First-principles data

Cs3FeCl5 (I4/mcm); r2SCAN+U+rVV10 (remark: the magnetic order is undecided); largest local moment 3.48 μB; magnetic polarization J 0.15 T; energetic preference for ferromagnetism over the lowest-lying alternative ordering 0.0 meV per magnetic atom
RbKFe$_2$O$_4$ (P2$_1$); DFT (r2SCAN); density 3.87 g/cm³; decomposition energy (negative if stable) 1 meV/atom; crystal binding energy relative to isolated atoms 4.58 eV atom⁻¹
Mn$_2$VO$_6$ (P4$_2$/mnm); DFT (r2SCAN); net spin moment 0.0 μB/atom
Na$_2$Au$_3$Sn (R-3m); DFT (r2SCAN); density 9.79 g/cm³; decomposition energy (negative if stable) 34 meV/atom; crystal binding energy relative to isolated atoms 2.97 eV atom⁻¹; DOS at the Fermi level 0.25 per eV per atom
Cr$_3$MnB$_2$ (F222); DFT (r2SCAN); largest local moment 2.30 μB; magnetic polarization J 0.00 T; modulus of the electron spin polarization P(E$_F$) 0.0 %; energetic preference for ferromagnetism over the lowest-lying alternative ordering -136 meV per magnetic atom
BaBi$_2$O$_6$ (P-31m); r2SCAN+rVV10; mean atomic volume 17 Å3/atom
alpha-SeO$_2$; r2SCAN+rVV10; net spin moment 0.0 μB/atom
FeIr3 (P63/mmc); r2SCAN with spin-orbit coupling, self-consistent; self-consistent r2SCAN magnetocrystalline anisotropy constant K 4.26 MJ/m³; MCA energy per magnetic atom calculated self-consistently with r²SCAN 1.463 meV
kiddcreekite Cu$_6$SnWS$_8$; DFT (r2SCAN); density 4.95 g/cm³; crystal binding energy relative to isolated atoms 4.13 eV atom⁻¹ [lab value: density 4.88 g/cm³ (kiddcreekite, calculated from X-ray cell)]
Ra$_2$LaSbO$_6$ (Fm-3m); DFT (r2SCAN); density 8.05 g/cm³; decomposition energy (negative if stable) -99 meV/atom; crystal binding energy relative to isolated atoms 5.46 eV atom⁻¹
Co (P-3m1); DFT (PBE); mean atomic volume 11 Å3/atom [lab value: Co (Fm-3m): volume 11.13 Å³/atom (291 K, diffraction)]
ZrNbGe (I4/mmm); DFT (r2SCAN); formation energy per atom -0.8 eV atom⁻¹